Compound, Space group, System, experimental value, Method, Remark, Result
GaB3Sb4, P-43m, -, -, PBEsol, -, V/N 20.3 Å³/atom
RuCuAl4, P4/mmm, -, -, r2SCAN, -, N(E) within ~0.2 eV of EF 0.463 states/eV per atom
fluorite europium(II) fluoride, -, -, -, PBEsol, doubtful, N(E) within ~0.4 eV of EF 0.353 states/eV per atom; degree of spin polarisation around EF 92.33 %
NbWSi4, C2/m, "(100) surface, 16.0 Å film", -, PBEsol, -, mean nearest-neighbour distance 2.584 Å; slab thickness between the outermost nuclei 14.38 Å; closest atom–atom distance 2.528 Å
wurtzite zinc oxide, P63mc, "(10-10) surface plane, d_slab = 5.7 Å", -, PET-OMAD-S (machine-learned potential), -, surface energy σ 0.92 J/m²
zinc-blende SnC, F-43m, "(110) surface, 7.2 Å film, hydrogen-capped", -, PBE, -, film thickness t between the outermost non-hydrogen atom centers 5.379 Å; shortest distance between non-H atoms 2.178 Å
Cd4SSe2Te, P3m1, "neutral Cd on the Se site (site 2 of 2), simulation box of 32 atoms", -, PBE, -, calculated widest gap in the density of states around EF 0.431 eV; calculated gap between the highest occupied and lowest unoccupied levels 0.201 eV
Cu2Sb-type manganese aluminum germanide, -, "(1 0 0) surface plane, d_slab = 3.8 Å", -, PBEsol, -, surface energy σ 1.65 J/m²
manganese disulfide, Pa-3, "(0 0 1) surface plane, d_slab = 5.4 Å", -, PBE, -, highest spin magnetic moment among all atomic sites 2.844 Bohr magnetons
PbSnTe2, R-3m, "(11-20) surface plane, d_slab = 8.9 Å", -, HSE06@PBE, -, CBM depth below vacuum 3.71 eV
indium monosulfide, P-6m2, "freestanding sheet, 1-layer", -, r2SCAN+D3(BJ), -, CBM depth below vacuum 4.33 eV
YPtGa3, I-4m2, "(1 0 0) surface plane, d_slab = 4.1 Å", -, r2SCAN, -, E_vac − EF 4.21 eV
β-germanium nitride, P63/m, "(0001) surface plane, d_slab = 7.7 Å", -, HSE06@PBE, -, ionisation energy 6.79 eV
Mg2STe, P3m1, "(11-20) surface plane, d_slab = 4.3 Å", -, LDA, -, ionisation energy 5.75 eV
moncheite (platinum ditelluride), -, -, "formation enthalpy = -81 kJ/mol (powder, 298.15 K, calorimetry)", r2SCAN+SOC, doubtful: it includes the strain energy of another functional's geometry, E_form -0.38 eV/atom
KLaSiS4, P21/m, -, -, HSE06, -, calculated widest gap in the density of states around EF 3.608 eV; calculated gap between the highest occupied and lowest unoccupied levels 3.608 eV
calcium nitride fluoride, R-3m, "(11-20) surface plane, d_slab = 7.1 Å", -, PBEsol, doubtful: it includes the strain energy of another functional's geometry, surface energy σ 1.17 J/m²
MnFeCo2, Imm2, "(010) surface, 6.0 Å film", -, PBE, -, E_vac − EF 4.51 eV
Al2NP, C222, "O substituting for P, under +0.8% of biaxial strain in the (110) plane (on the ordered crystal's own axes), 1 in 8", -, PBE, -, ΔE_sub -3.42 eV
Mn3Ge, Pm-3m, -, "Mn3Ge (D0_19, P63/mmc): ordered moment = 2.4 μB (for Mn, 77 K, composition Mn3.4Ge)", PBEsol, -, N(E) within ~0.4 eV of EF 1.089 states/eV per atom; degree of spin polarisation around EF 47.61 %; highest spin magnetic moment among all atomic sites 1.677 Bohr magnetons
orthorhombic tridymite (silica), C2221, "(1 1 0) surface plane, d_slab = 13.2 Å", "SiO2 (amorphous): electron affinity = 0.9 eV (300 K, approximate)", SCAN, -, CBM depth below vacuum 4.82 eV
Ga4AlAs5, R3m, "(11-20) surface plane, d_slab = 6.1 Å", -, optB88-vdW, doubtful: it includes the strain energy of another functional's geometry, surface energy σ 0.79 J/m²
HgZnF4, Cmmm, "(100) surface, 10.5 Å film", -, PBEsol+D3(BJ), -, ionisation energy 7.43 eV
Bi2Sb2SeTe5, -, freestanding sheet, -, PBEsol, -, calculated widest gap in the density of states around EF 0.752 eV; calculated gap between the highest occupied and lowest unoccupied levels 0.752 eV